DFT results

Within DFT-PBEsol, TiW6 in Fmmm is found to have a N(E) within ~0.2 eV of EF of 0.593 states/eV per atom.

In experiments on ZnS (R3m), the volume is 19.85 Å³/atom (15-layer polytype, diffraction). Within DFT (LDA), 15R-zinc sulfide (initial space group R3m, form 2) is found to have a cell volume per atom of 18.6 Å³/atom.

K2MnF6 in Fm-3m was studied in PET-OMat-S (machine-learned potential), where its cell volume per atom equals 16.3 Å³/atom.

Within DFT (r2SCAN), K3Mn2FeF9 in P63/mmc is found to have a maximum site-projected spin moment of 4.580 μB.

PtIr2NiSi4 in Pm was studied in PET-OMat-S (machine-learned potential), where its cell volume per atom equals 14.2 Å³/atom.

Within DFT-PBEsol, TaCu in R-3m (remark: doubtful: it includes the strain energy of another functional's geometry) is found to have an energy relative to the P63/mmc phase of -323.7 meV atom⁻¹.

sodium bifluoride in R-3m, No. 166 (-3.6% [0001] uniaxial strain) was studied in DFT-PBEsol, where its min. optical phonon freq. at Γ (imag. as negative) equals 156.5 cm-1 and its orientationally averaged electronic relative permittivity εr,∞ equals 1.722.

Experimentally, SiO2 (cristobalite) has a formation enthalpy of -909.5 kJ/mol, or -3.142 eV/atom (298 K). silica in P6422, No. 181 was studied in MACE-MPA-0+D3(BJ) (machine-learned potential), where its formation energy from the elements equals -2.99 eV per atom.

Within DFT-PBEsol, MoSi3C4 in P3m1, No. 156 is found to have a cell volume per atom of 10.9 Å³/atom.

When GeS (Pnma) is measured, the smallest direct gap is 1.7 eV (single crystal, 20 K, photoreflectance). Within MS2, germanium monosulfide in Cmcm, No. 63 is found to have a calculated minimum direct band gap of 1.060 eV.

Within DFT-PBE, Ni2AlFe in P4/mmm, No. 123 (uniaxially strained by +3% along [001], zero transverse strain) is found to have a N(E) within ~0.2 eV of EF of 0.781 states/eV per atom, an average vF of 3.175 10⁵ m/s, a spin polarization around the Fermi energy of -51.57 %, a maximum site-projected spin moment of 2.809 μB, an E_strained − E_unstrained of 6.010 meV atom⁻¹ and a stress along the uniaxial loading direction (positive for tension) of 5.450 GPa.

In experiments on MgMn6Sn6 (P6/mmm), the ordered moment is 2.32 μB (powder, for Mn, 2 K, neutron diffraction). Within DFT-PBE, MgMn6Sn6 in P6/mmm, No. 191 (ferromagnetic (10-11) planes stacked antiferromagnetically) is found to have a N(E) within ~0.4 eV of EF of 0.769 states/eV per atom, a maximum site-projected spin moment of 2.959 μB and an energy difference ΔE with respect to the ferromagnetically initialised state of 69.42 meV per Mn atom.

Within DFT (LDA), Li8WO6 in R-3, No. 148 (remark: doubtful) is found to have a N(E) within ~0.4 eV of EF of 0.438 states/eV per atom.

CdHgTe2 in P3m1 (at 1 GPa) was studied in Stillinger-Weber (force field), where its min. optical phonon freq. at Γ (imag. as negative) equals 45.46 cm-1.

Within DFT-PBEsol, iron in Fm-3m, No. 225 (-0.8% (001) biaxial strain) (remark: doubtful) is found to have a N(E) within ~0.2 eV of EF of 1.604 states/eV per atom, an average vF of 3.765 10⁵ m/s, an E_strained − E_unstrained of 1.984 meV atom⁻¹ and an average in-plane stress (σxx + σyy)/2 (tensile > 0) of -3.981 GPa.

CuGaC2O6 in R-3, No. 148 was studied in MACE-MPA-0 (machine-learned potential), where its min. optical phonon freq. at Γ (imag. as negative) equals 84.89 cm-1.

CoAuAs4 in C2/m, No. 12 was studied in rev-vdW-DF2, where its first-shell ⟨d⟩ at the As site equals 2.725 Å.

HgZnS2 in P63mc, No. 186 (P = 4.5 GPa) was studied in HSE06@PBE, where its calculated minimum direct band gap equals 1.498 eV.

In2TaNb3Ge4Sb2 in I4mm, No. 107 was studied in DFT-PBEsol, where its ρ_calc equals 8.998 g/cm^3, its average nearest-neighbor distance equals 2.736 Å, its unit cell dimension a equals 5.185 Å, its c equals 16.80 Å and its mean In-site bond distance (CN = 17) equals 3.353 Å.

When BiPd (orthorhombic, Cmc21) is measured, the band gap is 0 eV (a metal, no gap). Within revPBE, BiPd in P63/mmc is found to have a calculated band gap Eg of 0.00 eV.

Within revPBE, OsZr in Pm-3m, No. 221 is found to have a N(E) within ~0.2 eV of EF of 0.195 states/eV per atom and an average vF of 9.060 10⁵ m/s.

Within PET-OMat-S (machine-learned potential), CaMgH4 in P21/m (-1.5% biaxial strain in the (010) plane) is found to have a min. optical phonon freq. at Γ (imag. as negative) of 102.5 cm-1.

Within GFN1-xTB (tight binding), InGaAlP3 in P3m1, No. 156 (remark: without LO-TO splitting) is found to have a highest phonon wavenumber at q = 0 (without LO–TO splitting) of 388 cm-1.

aluminum niobate in P-4m2, No. 115 was studied in DFT (LDA), where its calculated minimum direct band gap equals 2.251 eV.

Within PET-OMat-S (machine-learned potential), ZnSiS3 in R3c, No. 161 (remark: without LO-TO splitting) is found to have a highest phonon wavenumber at q = 0 (without LO–TO splitting) of 386 cm-1.

Within vdW-DF-cx, V2W3N5 in P-6m2, No. 187 (+1.2% [0001] uniaxial strain) is found to have a calculated band gap Eg of 0.00 eV.

Within DFT-PBEsol, NbV4Si3 in I4/mcm, No. 140 (under biaxial strain of +3.6% in the (001) plane, other dimensions fixed) is found to have a N(E) within ~0.4 eV of EF of 0.816 states/eV per atom, an E_strained − E_unstrained of 51.02 meV atom⁻¹ and an average in-plane stress (σxx + σyy)/2 (tensile > 0) of 15.69 GPa.

Sc2In3GaN6 in Cm, No. 8 was studied in PET-OMat-S (machine-learned potential), where its min. optical phonon freq. at Γ (imag. as negative) equals 86.95 cm-1.

Within DFT (r2SCAN), MnAg in R-3m, No. 166 (remark: not the ground state) is found to have a total magnetic moment per atom of 2.03 Bohr magnetons per atom.

Within PET-OMat-S (machine-learned potential), FeCoB2 in Amm2, No. 38 (shear strain of +4.5% between the [001] and [100] directions) is found to have an E_strained − E_unstrained of 9.467 meV atom⁻¹ and a shear stress of 8.581 GPa.

ScGe2BiSe5 in P3m1 was studied in DFT (LDA), where its N(E) within ~0.2 eV of EF equals 0.224 states/eV per atom.

Within mBJ, HfGe2SiO8 in Pmmm, No. 47 (using the HfSn2SiO8 cell parameters) is found to have a harmonic average of the effective mass of holes over crystal directions of 2.480 m_0.